First-principles data

crystal & space group & case & theory & average volume per atom [Å³/atom] & measured \\
\hline
titanium dioxide-II & - & +0.75% biaxial strain in the (100) plane & MACE-MPA-0 (machine-learned potential) & 10.7 & unstrained TiO2 (P42/mnm): volume = 10.41 Å³/atom (diffraction) \\
Na6BiAs & P4/mmm & - & PBEsol & 24.9 & - \\
HfSnS4 & Cmmm & - & PET-MAD-S 1.6 (machine-learned potential) & 22.8 & - \\
HgLiP & F-43m, no. 216 & - & PET-MAD-S 1.6+D3(BJ) (machine-learned potential) & 18.5 & - \\